{"compound": "FeCr(PO4)2", "space_group": "P21/m", "method": "r2SCAN+U", "volume per atom [Å3/atom]": 11.1}
{"compound": "orthorhombic BMg2O5Rh", "space_group": "Pbam", "method": "r²SCAN", "volume per atom [Å3/atom]": 9.6}
{"compound": "tetragonal InOSc2Y", "space_group": "P4/mmm", "method": "r²SCAN", "volume per atom [Å3/atom]": 18.9}
{"compound": "trigonal AgCl6K2Rh", "space_group": "P-3m1", "method": "r2SCAN+rVV10", "volume per atom [Å3/atom]": 26.2}
{"compound": "monoclinic B2O10Pb4S", "space_group": "P2_1/c", "method": "r²SCAN", "volume per atom [Å3/atom]": 14.7, "measured": "volume 14.55 Å³/atom (294 K, diffraction)"}
{"compound": "La2MnSnSe5", "space_group": "Cmc21", "method": "r2SCAN+rVV10", "volume per atom [Å3/atom]": 25.9}
{"compound": "orthorhombic FeHf6Rh5", "space_group": "Cmmm", "method": "r²SCAN", "volume per atom [Å3/atom]": 17.0}
{"compound": "monoclinic GaGe4La4Ni2", "space_group": "C2/m", "method": "r²SCAN", "volume per atom [Å3/atom]": 22.2}
{"compound": "rhombohedral Ca3CuPd8", "space_group": "R3m", "method": "r²SCAN", "volume per atom [Å3/atom]": 18.1}
{"compound": "Rh4GaSi3", "space_group": "R3", "method": "r²SCAN", "volume per atom [Å3/atom]": 13.2}
{"compound": "tetragonal AgCa3Pd2", "space_group": "P4/mmm", "method": "r²SCAN", "volume per atom [Å3/atom]": 22.7}
{"compound": "tetragonal CuPtSb2Sr", "space_group": "P4/nmm", "method": "r²SCAN", "volume per atom [Å3/atom]": 23.1}
{"compound": "Sr5Al2Sb6", "space_group": "Pbam", "method": "r2SCAN+rVV10", "volume per atom [Å3/atom]": 32.6}
{"compound": "orthorhombic As2Ca", "space_group": "Cmcm", "method": "r²SCAN", "volume per atom [Å3/atom]": 22.4}
{"compound": "orthorhombic Li2O4PbTi", "space_group": "Pmn2_1", "method": "r²SCAN", "volume per atom [Å3/atom]": 13.0}
{"compound": "hexagonal PdSbSr", "space_group": "P6_3/mmc", "method": "r2SCAN+rVV10", "volume per atom [Å3/atom]": 26.9}
{"compound": "Ti4TaIr", "space_group": "C2/m", "method": "r²SCAN", "volume per atom [Å3/atom]": 16.3}
{"compound": "tetragonal AuGe4Ir3Sr2", "space_group": "P-4m2", "method": "r²SCAN", "volume per atom [Å3/atom]": 19.4}
{"compound": "orthorhombic HfNTi2", "space_group": "Cmmm", "method": "r²SCAN", "volume per atom [Å3/atom]": 14.8}
{"compound": "monoclinic Cd3KNaO4", "space_group": "Cm", "method": "r²SCAN", "volume per atom [Å3/atom]": 16.7}
{"compound": "monoclinic AsPS2Y4", "space_group": "P2/m", "method": "r²SCAN", "volume per atom [Å3/atom]": 22.5}
{"compound": "tetragonal FePd12Y3", "space_group": "P4/mmm", "method": "r²SCAN", "volume per atom [Å3/atom]": 16.5}
{"compound": "monoclinic C11H14O8", "space_group": "P2_1", "method": "r2SCAN+rVV10", "volume per atom [Å3/atom]": 9.3}
{"compound": "orthorhombic CaFeO3", "space_group": "Imma", "method": "r2SCAN+U", "volume per atom [Å3/atom]": 10.7}
{"compound": "monoclinic BaCl6Sn", "space_group": "Cc", "method": "r2SCAN+rVV10", "volume per atom [Å3/atom]": 29.7}
{"compound": "V4Ru5Pd", "space_group": "P4/mmm", "method": "r²SCAN", "volume per atom [Å3/atom]": 13.7}
{"compound": "tetragonal Au4Ga3Sr2Y", "space_group": "P-4m2", "method": "r²SCAN", "volume per atom [Å3/atom]": 23.1}
{"compound": "trigonal CdF9K3Zn2", "space_group": "P-3m1", "method": "r²SCAN", "volume per atom [Å3/atom]": 14.3}
{"compound": "tetragonal NbNi2Ru", "space_group": "P4/mmm", "method": "r²SCAN", "volume per atom [Å3/atom]": 12.9}
{"compound": "monoclinic Ag2Na2PaTe4", "space_group": "C2/m", "method": "r2SCAN+rVV10", "volume per atom [Å3/atom]": 28.9}
{"compound": "cubic CaRh2Y", "space_group": "Fm-3m", "method": "r²SCAN", "volume per atom [Å3/atom]": 19.6}
{"compound": "trigonal Ac3Al4Si6", "space_group": "P-3m1", "method": "r²SCAN", "volume per atom [Å3/atom]": 23.2}